Simulation summary

HSE06 gives Al<sub>3</sub>N<sub>4</sub>Ti (Pm-3m, no. 221) a theoretical band gap of 0.00 eV. HSE06 predicts that Ba5Cd2Sb5F (Cmcm) has a theoretical band gap of 0.21 eV. HSE06 gives Cu8Fe2O5(PO4)4 (C2) a theoretical band gap of 2.38 eV. HSE06 predicts that C<sub>4</sub>H<sub>8</sub>AgNO<sub>4</sub>S<sub>2</sub> (P2<sub>1</sub>/c, no. 14) has a theoretical band gap of 3.82 eV. HSE06 gives F<sub>7</sub>Fr<sub>3</sub>Sr<sub>2</sub> (I4/mmm, no. 139) a theoretical band gap of 7.27 eV. HSE06 gives GeLaMn<sub>2</sub>N (Cmcm, no. 63) a theoretical band gap of 0.00 eV. HSE06 predicts that InPRb<sub>2</sub> (Amm2, no. 38) has a theoretical band gap of 0.69 eV. GW (G₀W₀@r2SCAN) gives α-SnSe (Pnma) a theoretical band gap of 1.28 eV. When it is measured, the band gap is 0.89 eV (orthorhombic (GeS-type, Pnma), single crystal, 300 K, optical absorption). HSE06 gives Mn<sub>2</sub>S<sub>4</sub>Ti (C2/m, no. 12) a theoretical band gap of 0.69 eV. HSE06 gives double perovskite Bi<sub>2</sub>CrFeO<sub>6</sub> a theoretical band gap of 2.70 eV. Measurements on Bi2CrFeO6 (phase not stated) find a band gap of 1.5 eV (solar cell absorber, gap depends on Fe/Cr ordering). HSE06 gives Pu<sub>3</sub>S<sub>8</sub>TiTl<sub>4</sub> (R-3m, no. 166) a theoretical band gap of 1.82 eV. HSE06 predicts that F<sub>6</sub>GeSr (R-3, no. 148) has a theoretical band gap of 8.79 eV. HSE06 predicts that Ni<sub>2</sub>NpO<sub>8</sub>Pd (Cmmm, no. 65) has a theoretical band gap of 0.47 eV. r2SCAN+U predicts that MnF3 (Pm-3m) has a theoretical band gap of 0.00 eV. HSE06 predicts that Ge<sub>4</sub>La<sub>2</sub>Pd<sub>4</sub>Sr (Immm, no. 71) has a theoretical band gap of 0.00 eV. r2SCAN+U gives CuO<sub>6</sub>Rh<sub>3</sub> (R3, no. 146) a theoretical band gap of 0.00 eV.